(001)-oriented B1 lutetium nitride surface, 7.1 Å film | DFT (PBE) | surface formation energy: 1.2 J/m2
2H-WSSe, freestanding sheet, 1 layer | PBE+D3(BJ) | energy of cleavage: 0.6 J/m2
MoP (P-6m2), (11-20) surface, 6.4 Å film | DFT (PBEsol) | WF: 4.6 eV
Sn3GeS4Se4 (P3m1), sheet, 2 layers | DFT-LDA (remark: doubtful) | CBM depth below vacuum: 6.1 eV
beta-Ga2O3 (C2/m), (100) surface, 17.9 Å film | PBE+D3 | CBM depth below vacuum: 4.8 eV; vs lab value: electron affinity 4 eV (single crystal, (100) face, photoemission spectroscopy)
(0001)-oriented MnW3 surface (R-3m, rhombohedral), 3.6 Å film | DFT-LDA | near-Fermi-level density of states (DOS, window half-width ≈ 0.2 eV): 1.057 states/eV per atom | spin polarization near EF: -29.06 % | maximum spin magnetic moment on a single atom: 0.784 μB
(11-20)-oriented cadmium metaarsenate surface (P-31m, trigonal), 9.8 Å film | AM05 | ionization potential: 7.4 eV
Cu9Ni (P-6m2, hexagonal), substitutional silver impurity at the copper site (AgCu) (site 1 of 5), 3.7% Ag | r2SCAN meta-GGA | near-Fermi-level density of states (DOS, window half-width ≈ 0.4 eV): 0.409 states/eV per atom | spin polarization near EF: -16.48 % | net spin magnetisation per cell: 0.975 μB | maximum spin magnetic moment on a single atom: 0.370 μB